Computed values

crystal  symmetry  case  theory  mean atomic volume [Å^3/atom]  lab value
Li3AgH8N4  I-4  -3% equibiaxial strain in (001)  MACE-MPA-0+D3(BJ) (machine-learned potential)  8  -
tantalum tungsten boride (TaWB4)  P-6m2  -  PET-OMat-S (machine-learned potential)  10  -
Co3Pt2Ni2  I4/mmm  -  PET-OMat-S (machine-learned potential)  12  -
ordered CuAl0.5Ga0.5O2  P-3m1  -  PBE  11  -
rubidium silver selenide (RbAgSe)  F-43m  -  r2SCAN  31  -
tantalum tungsten sulfide (TaW3S8)  Cm  -1% equibiaxial strain in (100)  LDA  17  -
tantalum nickel arsenide (TaNiAs)  Pnma  -  PBE  14  -
lead magnesium sulfide (PbMg3S4)  R3m  -  MACE-MPA-0 (machine-learned potential)  26  -
zirconium tin selenide (ZrSnSe4)  P-3m1  -  LDA  24  -
ordered Zr0.5Hf0.5O2  P-4m2  +1% equibiaxial strain in (001)  PET-MAD-S 1.6 (machine-learned potential)  11  -
lanthanum scandium aluminum oxide (LaScAl2O6)  I-42m  -  PBEsol  10  -
scandium yttrium aluminum oxide (Sc2YAlO6)  R3  -  LDA  11  -
hexagonal CdS  -  -  PBEsol  25  volume = 25.12 Å³/atom (diffraction)
titanium selenide (TiSe2)  Fm-3m  at p = 2 GPa  PBE  21  TiSe2 (P-3m1) at ambient pressure: volume = 21.80 Å³/atom (diffraction)
Si7Ge4Sn3  Cm  +2.4% equibiaxial strain in (010)  optB88-vdW  26  -
ordered Ta0.2Nb0.8N  Amm2  -  r2SCAN  11  -
AlGa2NAs2  P3m1  -  MACE-MPA-0 (machine-learned potential)  19  -
nickel bismuth platinum oxide (Ni3Bi2PtO8)  P-1  -  PBE+U  13  -
ordered BiI0.5Br0.5  Cm  -  PBE+D3(BJ)  37  -
LuAsO4  I41/amd  -  PBEsol  12  volume = 12.53 Å³/atom (diffraction)
Sn3Pb3S5Se  Cm  -4.5% equibiaxial strain in (001)  PBEsol  24  -
barium bismuth tantalum oxide (Ba2BiTaO6)  P4/mmm  -  TPSS  16  -
Fe3GaN  Pm-3m  -  PBEsol  10  -
GdCo4B4  P42/nmc  -  PBE+U  10  -
lithium beryllium arsenide (LiBeAs)  P4/nmm  -  PBE+D3(BJ)  14  volume = 14.57 Å³/atom (diffraction)
ordered CdS0.5Se0.5  Pmn21  -  PET-MAD-S 1.6 (machine-learned potential)  27  -
lithium niobium selenide (LiNbSe3)  C2/m  -  r2SCAN  23  -
SiO2  P6222  -3% biaxial strain in the (11-20) plane  non-SCC DFTB (tight binding)  13  unstrained SiO2 (P6222): volume = 13.23 Å³/atom (diffraction)
W5GeSi2  Ima2  +2.4% equibiaxial strain in (100)  PBEsol  15  -
SnSi2O6  C222  -  r2SCAN  16  -
Zr-Ir-Co compound Zr4Ir7Co  C2/m  -  PET-OMat-S (machine-learned potential)  17  -
In2Al5PAs6  Cm  -  PET-OMAD-S+D3(BJ) (machine-learned potential)  23  -